Simulation summary

PET-OMat-S (machine-learned potential) gives Ni6Zn2C (space group Fm-3m) a longitudinal sound velocity v_l (polycrystalline) of 5.773 km s⁻¹, an aggregate shear-wave velocity V_S of 3.015 km s⁻¹ and a Debye temperature from elastic constants of 454.3 K. MACE-MPA-0 (machine-learned potential) gives cubic In₃MgO (space group Pm3̄m) a longitudinal sound velocity v_l (polycrystalline) of 2.425 km s⁻¹, an aggregate shear-wave velocity V_S of 1.304 km s⁻¹ and a Debye temperature from elastic constants of 158.8 K. PET-OMat-S (machine-learned potential) gives cubic Cu₄ScMg (space group F4̄3m) a longitudinal sound velocity v_l (polycrystalline) of 5.031 km s⁻¹, an aggregate shear-wave velocity V_S of 2.673 km s⁻¹ and a Debye temperature from elastic constants of 363.8 K. PET-OMAD-S (machine-learned potential) gives cubic GaCuRhIr (space group F4̄3m) a longitudinal sound velocity v_l (polycrystalline) of 4.965 km s⁻¹, an aggregate shear-wave velocity V_S of 2.534 km s⁻¹ and a Debye temperature from elastic constants of 359.5 K. GGA-PBEsol predicts that LiCd2InTeSe3 (space group Cm) has a longitudinal sound velocity v_l (polycrystalline) of 3.297 km s⁻¹, an aggregate shear-wave velocity V_S of 1.625 km s⁻¹ and a Debye temperature from elastic constants of 178.0 K. PET-OMAD-S (machine-learned potential) predicts that cubic RhPtMo₆ (space group Pm3̄) has a longitudinal sound velocity v_l (polycrystalline) of 5.670 km s⁻¹, an aggregate shear-wave velocity V_S of 2.759 km s⁻¹ and a Debye temperature from elastic constants of 373.6 K. GGA-PBEsol predicts that half-Heusler SnAlLi has a longitudinal sound velocity v_l (polycrystalline) of 4.844 km s⁻¹, an aggregate shear-wave velocity V_S of 2.904 km s⁻¹ and a Debye temperature from elastic constants of 343.2 K. GGA-PBEsol gives triclinic Al₂Cu₂S₂TeSe (space group P1) a longitudinal sound velocity v_l (polycrystalline) of 5.102 km s⁻¹, an aggregate shear-wave velocity V_S of 2.629 km s⁻¹ and a Debye temperature from elastic constants of 318.8 K. r²SCAN gives monoclinic In₂K₂CsI₅ (space group C2/m) a longitudinal sound velocity v_l (polycrystalline) of 2.272 km s⁻¹, an aggregate shear-wave velocity V_S of 1.195 km s⁻¹ and a Debye temperature from elastic constants of 110.6 K. GGA-PBEsol predicts that L12 Al₃Ti has a longitudinal sound velocity v_l (polycrystalline) of 7.813 km s⁻¹, an aggregate shear-wave velocity V_S of 4.644 km s⁻¹ and a Debye temperature from elastic constants of 615.4 K. When Al3Ti (I4/mmm) is measured, the Debye temperature is 681 K (single crystal, 295 K, from elastic constants, ultrasonic velocities). PET-OMAD-S (machine-learned potential) predicts that B2 ZnY (space group Pm3̄m) has a longitudinal sound velocity v_l (polycrystalline) of 4.122 km s⁻¹, an aggregate shear-wave velocity V_S of 2.272 km s⁻¹ and a Debye temperature from elastic constants of 269.8 K. In the lab, it shows a Debye temperature of 307 K (from the elastic constants, on a single crystal). GGA-PBEsol gives La3LuS4F4 (space group Imm2) a longitudinal sound velocity v_l (polycrystalline) of 5.045 km s⁻¹, an aggregate shear-wave velocity V_S of 2.663 km s⁻¹ and a Debye temperature from elastic constants of 337.5 K.